{"formula": "BaAgAs", "sg": "P63/mmc", "xc": "WC", "atomic volume [Å³/atom]": 27.0, "experiment": "volume 27.32 Å³/atom (diffraction)"}
{"formula": "(010) MgCdZn2O4 surface", "sg": "Amm2", "case": "3.9 Å film", "xc": "PBEsol", "surface formation energy [J m-2]": 2.66}